Calculated properties

Q: What does r2SCAN give for TaMo3S6 [Pm]?
A: The volume is 17.1 Å³ per atom.

Q: What does VASP (PBEsol) give for a solid solution of 50% Si in Ge grown at 450 °C and containing 10^18.7 Ga dopant atoms per cm³?
A: The log10 of the p-type carrier density in 1/cm³ is 18.73, the decimal logarithm of the solubility in atoms per cubic centimetre is 20.03 and the chemical potential excess over saturation is -0.264 eV.

Q: What does r2SCAN+rVV10 give for Zr(HPO3)2 [P-3m1]?
A: The volume is 12.3 Å³ per atom.
As measured, it has a volume of 12.89 Å³/atom (diffraction).

Q: What does r2SCAN give for Ru5Ir3B4 [P-6m2]?
A: The volume is 11.4 Å³ per atom.

Q: What does PBEsol with the dimer method give for the Zn PKA in GaP (ε = −2.5%)?
A: The barrier to recombination is 0.346 eV.

Q: What does r2SCAN give for the marcasite RuP2 (001) surface?
A: The E_surf is 1.84 J m⁻².

Q: What does r2SCAN give for CuRuTa2S4 [P-1]?
A: The E_f is -0.82 eV per atom.

Task: estimate the DD-r2SCANH with spin-orbit coupling result for K2MoO4 [C2/m].
Answer: computed electronic band gap 8.14 eV

Q: What does r2SCAN give for interstitial He in δ′-Ti2N [I41/amd]?
A: The E_bind (single He interstitial) is -3.16 eV, the volume occupied by a single inserted He atom is 3.6 Å³ and the net cell magnetic moment change ΔM for one added He atom is 0.00 Bohr magnetons.

Q: What does r2SCAN give for VIrGe [Pnma]?
A: The max. atomic moment is 1.92 Bohr magnetons, the saturation magnetisation μ_0M_s is 0.00 T, the absolute DOS spin polarization at E_F is 0.0 % and the energy gain of the FM state over the most stable alternative spin configuration is -105 meV per magnetic atom.

Task: estimate the r2SCAN+D4 result for LuBiO2Cl2 [P21/m].
Answer: electron density-of-states effective mass 2.62 m₀, smallest splitting between the lowest and next conduction bands near the conduction band minimum 0.00 eV, electron effective mass in the lightest direction 0.82 m₀, maximum directional electron effective mass 4.01 m₀, CB to CB+1 separation ΔE at the CBM k-point 0.00 eV and density of states effective mass of holes m_dh 2.41 m₀

Q: What does PBE give for the NbRe (211) surface [Pm-3m]?
A: The workfunction is 4.01 eV.